First-principles data

Y2Si3O9 [P63/mcm] | LDA | V/N: 13.0 Å³ per atom
antiperovskite Ca3SnO [Pm-3m] | MACE-MPA-0 (machine-learned potential) | V/N: 23.1 Å³ per atom; vs measured: volume = 22.59 Å³/atom (diffraction)
VTaN2 [P3m1], uniaxial [0001] strain of -1% | r²SCAN | V/N: 11.3 Å³ per atom
SbGaAl2N4 [P-42m] | GGA-PBEsol | V/N: 12.5 Å³ per atom
wurtzite GaN [P63mc] | LDA | V/N: 11.1 Å³ per atom; vs measured: volume = 11.52 Å³/atom (diffraction)
Ni2PdPtSi4 [Pm], (010) in-plane biaxial strain of -2% | SevenNet-0 (machine-learned potential) | V/N: 13.7 Å³ per atom
GaIn3SbAs3 [R3m], (0001) in-plane biaxial strain of +1% | GGA-PBE | V/N: 30.2 Å³ per atom
SnSiO3 [Cm] | GGA-PBEsol | V/N: 13.3 Å³ per atom
Ge2Sc2Te5 [P-3m1], uniaxial [1-100] strain of +1% | LDA | V/N: 27.3 Å³ per atom
InGaScAlO6 [Cm] | GGA-PBEsol | V/N: 11.3 Å³ per atom
Al5Ni2CoRu [Pmm2], under 16 GPa | GGA-PBEsol | V/N: 13.4 Å³ per atom
Pd2ThSi2 [I4/mmm], (001) in-plane biaxial strain of +1.6% | AM05 | V/N: 17.6 Å³ per atom
Cd7Si [P4/mmm], +1% uniaxial strain along [001] | PET-MAD-S 1.6 (machine-learned potential) | V/N: 20.8 Å³ per atom
NiCo2Fe3 [P4/mmm], uniaxial [001] strain of +3% | LDA | V/N: 10.6 Å³ per atom
YCs3Br6 [Fm-3m], under 6 GPa | GGA-PBEsol | V/N: 35.6 Å³ per atom
Hf2SnZrSi2O12 [C2] | LDA | V/N: 19.9 Å³ per atom
AlB2As3 [P-6m2], under 0.5 GPa | PBE+D3(BJ) | V/N: 17.3 Å³ per atom
YKS2 [R-3m] | PET-MAD-S 1.6 (machine-learned potential) | V/N: 25.9 Å³ per atom; vs measured: volume = 25.54 Å³/atom (293 K, diffraction)
ordered Sn0.25Si0.75 [Cmcm] | LDA | V/N: 22.5 Å³ per atom
Pd3AuSn2 [P-3m1], +2% uniaxial strain along [1-100] | PET-OMat-S (machine-learned potential) | V/N: 17.9 Å³ per atom
ordered Ga0.75Al0.25N [Cm], Cm ordering, 33% unlike pairs | PET-MAD-S 1.6 (machine-learned potential) | V/N: 11.1 Å³ per atom
NiCo3Fe4 [Im-3m], uniaxial [111] strain of +1% | MEAM (force field) | V/N: 11.7 Å³ per atom
AlIn2P3 [Imm2] | GGA-PBEsol | V/N: 23.6 Å³ per atom
marcasite-type RuSb2 | GGA-PBEsol | V/N: 21.0 Å³ per atom; vs measured: volume = 21.05 Å³/atom (diffraction)
HfZrBa2O6 [P4/mmm] | GGA-PBEsol | V/N: 14.4 Å³ per atom
Pt3CoGeSi3 [Pm], uniaxial [100] strain of -0.75% | GGA-PBE | V/N: 14.7 Å³ per atom
LiYSeTe [P3m1] | MACE-MPA-0 (machine-learned potential) | V/N: 26.4 Å³ per atom
NiCoSi4 [R-3m], (0001) in-plane biaxial strain of +2% | PET-OMat-S (machine-learned potential) | V/N: 13.3 Å³ per atom
cubic perovskite CaSnO3 [Pm-3m] | rigid-ion Morse (force field) | V/N: 12.9 Å³ per atom; vs measured: volume = 12.28 Å³/atom (diffraction)
ZnMg2O3 [P-3m1] | MACE-MPA-0+D3(BJ) (machine-learned potential) | V/N: 9.5 Å³ per atom
MnPtCo2 [Pmmm] | GGA-PBEsol (remark: not the ground state) | V/N: 11.5 Å³ per atom
ordered Sn0.125Si0.375Ge0.5 [P-43m], (111) in-plane biaxial strain of -0.75% | CHGNet 0.3.0 (machine-learned potential) | V/N: 23.7 Å³ per atom